Simulation summary

compound & space group & system & method & remark & ionization energy [eV] & observed \\
\hline
lead dibromide & #156 & two-dimensional crystal, thickness 1 layer & rVV10 & - & 7.13 & - \\
AlGa$_{3}$As$_{2}$P$_{2}$ & #8 & (010)-oriented surface, slab thickness = 3.9 Å & optB88-vdW & - & 5.71 & - \\
Sn$_{4}$SSe$_{7}$ & - & S$_{Se}^{0}$ (site 4 of 7) in a sheet, 36-atom host supercell & HSE06 hybrid DFT & doubtful & 6.68 & - \\
brookite titania & #61 & (010)-oriented surface, slab thickness = 9.2 Å & DFT (PBEsol) & - & 7.92 & TiO2 (anatase, I41/amd): ionisation energy 7.3 eV (valence band maximum relative to vacuum) \\
MoSeTe & R3m & sheet, 1 layer & PBE+D3(BJ) & doubtful & 4.75 & - \\
chalcopyrite Ga2PAs & I-42d & (110) surface, 5.9 Å film & HSE06@PBE & - & 5.55 & - \\
t-hafnium dioxide & - & (100)-oriented surface, slab thickness = 8.9 Å & DFT-LDA & - & 5.47 & - \\
Sr2SeS & P4/mmm & (110) surface, 9.3 Å film & DFT (PBE) & - & 4.55 & - \\
tin(IV) sulfide & #227 & (001)-oriented surface, slab thickness = 7.9 Å & PBE0@PBE & - & 7.03 & SnS2 (2H polytype, hexagonal layered, P-3m1): ionisation energy 6.44 eV (single crystal, (001) face, 300 K, XPS valence band and secondary electron cut-off) \\
ScSbSeTe$_{2}$ & - & two-dimensional crystal & WC & doubtful & 5.82 & - \\
zircon-type BTaO$_{4}$ & - & (110)-oriented surface, slab thickness = 8.8 Å & HSE06@PBE & - & 9.23 & - \\
rhombohedral germanium monoselenide & - & (11-20)-oriented surface, slab thickness = 7.8 Å & HSE06@PBE & - & 5.06 & GeSe (orthorhombic (GeS-type, Pnma)): ionisation energy 5.47 eV (photoemission) \\
Bi$_{4}$Sb$_{2}$Te$_{9}$ & #12 & two-dimensional crystal, 2L & HSE06 hybrid DFT & - & 5.23 & - \\
α-gallia & - & (0001)-oriented surface, slab thickness = 6.7 Å & optB86b-vdW & - & 7.40 & - \\
platinum(IV) sulfide & #164 & two-dimensional crystal, 2L & DFT (PBE) & - & 5.52 & - \\
MgCaS$_{2}$ & #166 & (11-20)-oriented surface, slab thickness = 7.7 Å & DFT (PBEsol) & - & 4.78 & - \\
SiO2 & - & (001) film, about 9 Å thick & PBEsol+D3(BJ) & - & 7.89 & - \\
AlGa$_{2}$Sb$_{3}$ & #156 & (11-20)-oriented surface, slab thickness = 4.4 Å & HSE06@PBE & - & 5.24 & - \\
YSc2N3 & Immm & (010) surface, 4.7 Å film & DFT (PBE) & - & 3.11 & - \\
Sb$_{4}$S$_{3}$Te$_{3}$ & - & two-dimensional crystal & DFT (PBE) & - & 5.29 & - \\
zinc(II) sulfide & - & (10-10) thin film, roughly 10 angstroms thick & DFT-LDA & - & 6.23 & - \\
wurtzite indium(III) phosphide & - & (10-10)-oriented surface, slab thickness = 3.6 Å & HSE06@PBE & - & 5.65 & InP (phase not stated): ionisation energy 5.69 eV (photothreshold) \\
zinc-blende gallium bismide & - & (110)-oriented surface, slab thickness = 8.9 Å & DFT (PBEsol) & - & 4.09 & - \\
ScGeBiTe$_{4}$ & - & two-dimensional crystal & LAK & doubtful & 5.91 & - \\
Cd$_{5}$S$_{2}$Se$_{2}$Te & #119 & (100)-oriented surface, slab thickness = 4.3 Å & HSEsol & - & 5.93 & - \\
GaInS$_{3}$ & #161 & (11-20)-oriented surface, slab thickness = 9.7 Å & DFT (PBE) & - & 6.48 & - \\
germanium monophosphide & - & two-dimensional crystal & DFT (PBEsol) & - & 5.64 & - \\
Al$_{2}$GaInSb$_{4}$ & #8 & (010)-oriented surface, slab thickness = 8.8 Å & DFT (PBEsol) & - & 4.74 & - \\
chalcopyrite AGS & #122 & (110)-oriented surface, slab thickness = 8.2 Å & DFT-LDA & - & 6.19 & - \\
Zr$_{2}$SrBaO$_{6}$ & #121 & (100)-oriented surface, slab thickness = 5.8 Å & DFT (PBEsol) & - & 5.10 & - \\
magnesia & - & (110) thin film, thickness ≈ 10 Å, Zn substituted for the outermost Mg & HSE06 hybrid DFT & - & 6.71 & - \\
GaInAs$_{2}$ & #156 & (11-20)-oriented surface, slab thickness = 6.3 Å & DFT (PBE) & - & 5.21 & - \\